DFT results

r²SCAN gives Be$_{2}$GdSi$_{2}$ [I4/mmm, #139] a maximum magnetic moment on an individual atom of 7.07 μB, a magnetic polarization J of 0.00 T, a magnitude of the spin polarization at the Fermi level of 0.0 % and a min(E$_{non}$-FM) − E$_{FM}$ of -32 meV per magnetic atom.
r²SCAN predicts that Nb$_{2}$Hf$_{2}$N$_{3}$ [R$\bar{3}$m, #166] (non-spin-polarized) has a density of 11.06 g/cm³, an E$_{coh}$ per atom of 7.17 eV per atom and a D(E$_{F}$) of 0.26 per eV per atom.
r2SCAN+rVV10 predicts that Mn$_{4}$RbAsTe$_{3}$ [Cmcm, #63] has an average volume per atom of 31 Å³/atom.
r²SCAN gives Ga$_{4}$Ti$_{5}$ [P6$_{3}$/mcm, #193] an average volume per atom of 16 Å³/atom. Experimentally, it has a volume of 16.21 Å³/atom (diffraction).